Ga2SeS [P-6m2], Cl substituting for S, 1 in 8 | DFT (LDA) (remark: doubtful: the moment doesn't fit the electron count, so bands are partly filled on this k-mesh) | M_tot per cell: 0.657 μ_B | maximum local spin moment: 0.037 μ_B
AgAl [P6̄m2], (112̄0) face, slab thickness = 8.8 Å | PET-MAD-S 1.6 (machine-learned potential) | surface energy σ: 1.04 J m⁻²
Cd₂ZnS₃ [Imm2] | PBEsol0 | theoretical width of the largest electronic gap close to E_F: 2.885 eV | theoretical electronic gap between occupied and empty levels: 2.885 eV
fergusonite LaNbO4 [C2/c], Y substituting for La, 1 in 4 | HSE06@PBE | theoretical width of the largest electronic gap close to E_F: 6.024 eV | theoretical electronic gap between occupied and empty levels: 6.024 eV [experiment: LaNbO4 (C2/c): optical gap = 4.35 eV (from a fit that allows for excitons, at an unstated temperature, by diffuse reflectance, on a powder)]